FeRu (space group Cmmm, No. 65)
functional: DFT (LDA)
magnetic moment per atom: 1.49 μ_B/atom

rock salt lutetium monosulfide (space group Fm-3m, No. 225)
functional: DFT (LDA)
DOS within ~0.2 eV of E<sub>F</sub>: 0.392 states/eV per atom
average v<sub>F</sub>: 9.926 10⁵ m/s
Hill-averaged shear modulus G<sub>H</sub>: 55.58 GPa
polycrystalline Young's modulus (Hill): 144.8 GPa
elastic constant C<sub>11</sub>: 315.8 GPa
elastic constant C<sub>12</sub>: 25.41 GPa

CuLaNCl (space group R3m, No. 160), at 6 GPa
functional: PET-MAD-S 1.6 (machine-learned potential)
average volume per atom: 21.2 Å³ per atom

MgPbSSe (space group R3m, No. 160)
functional: DFT-PBE
average volume per atom: 28.2 Å³ per atom

ZrGeO<sub>4</sub> (zirconium germanate) (space group P-42<sub>1</sub>m, No. 113)
functional: DFT-PBEsol
electron effective mass: 0.75 m0

Ga<sub>2</sub>InN<sub>3</sub> (space group P6<sub>3</sub>mc, No. 186), -1.5% biaxial strain in the (0001) plane
functional: GFN1-xTB (tight binding)
E(ε) − E(0): 3.686 meV/atom
avg. in-plane stress (+ = tension): -2.822 GPa

InAg (space group C2/m, No. 12), -3.6% biaxial strain in the (001) plane
functional: DFT-r2SCAN
remark: without LO-TO splitting
ω<sub>max</sub>(Γ): 159 cm⁻¹

Al<sub>2</sub>LuScS<sub>6</sub> (space group P2<sub>1</sub>/c, No. 14)
functional: SevenNet-0 (machine-learned potential)
wavenumber of the lowest-lying optical phonon at the Brillouin zone centre (negative if imaginary): 27.38 cm⁻¹

Ga<sub>2</sub>PAs (space group Ima2, No. 46)
functional: DFT (LDA)
E<sub>f</sub>: -0.36 eV atom⁻¹

rock-salt LiBr (space group Fm-3m), at 3 GPa
functional: HSE06@PBE
computed lowest direct bandgap: 6.615 eV
experiment: LiBr (NaCl structure, Fm-3m) at ambient pressure: band gap = 7.6 eV

brucite (H<sub>2</sub>MgO<sub>2</sub>)
functional: r2SCAN+rVV10
Hill-averaged shear modulus G<sub>H</sub>: 45.75 GPa
polycrystalline Young's modulus (Hill): 109.8 GPa
elastic constant C<sub>11</sub>: 177.1 GPa
elastic constant C<sub>12</sub>: 50.39 GPa
elastic constant C<sub>13</sub>: 16.70 GPa
experiment: shear modulus = 35.8 GPa (Brillouin elastic constants), C11 = 156.7 GPa (brucite, trigonal, single crystal, 300 K, Brillouin scattering), C12 = 44.4 GPa (brucite (CdI2-type, trigonal), single crystal, 300 K, Brillouin spectroscopy), C13 = 12 GPa (brucite, trigonal, single crystal, 300 K, Brillouin scattering)

wurtzite aluminum antimonide (space group P6<sub>3</sub>mc, No. 186), +1% biaxial strain in the (0001) plane, other dimensions held
functional: DFT-PBE
mean nearest-neighbor separation: 2.716 angstrom
shortest Sb–neighbor distance in the first coordination shell: 2.716 angstrom
longest Sb–neighbour distance in the first coordination sphere: 2.717 angstrom

HfTiN2 (space group Pmmn), +1.5% biaxial strain in the (001) plane, other dimensions held
functional: PET-OMAD-S (machine-learned potential)
E(ε) − E(0): 9.140 meV/atom
avg. in-plane stress (+ = tension): 8.851 GPa

Mo2S3Se, sheet, +1.5% uniaxial strain along a shortest lattice vector
functional: SCAN
remark: doubtful
ionization potential: 5.74 eV

MoWS<sub>4</sub> (space group Pm, No. 6), +0.5% biaxial strain in the (001) plane
functional: PET-OMAD-S+D3(BJ) (machine-learned potential)
average volume per atom: 16.4 Å³ per atom

3R-tungsten disulphide (space group R3m, No. 160), +1% biaxial strain in the (10-10) plane
functional: rev-vdW-DF2
E(ε) − E(0): 1.463 meV/atom
avg. in-plane stress (+ = tension): 1.400 GPa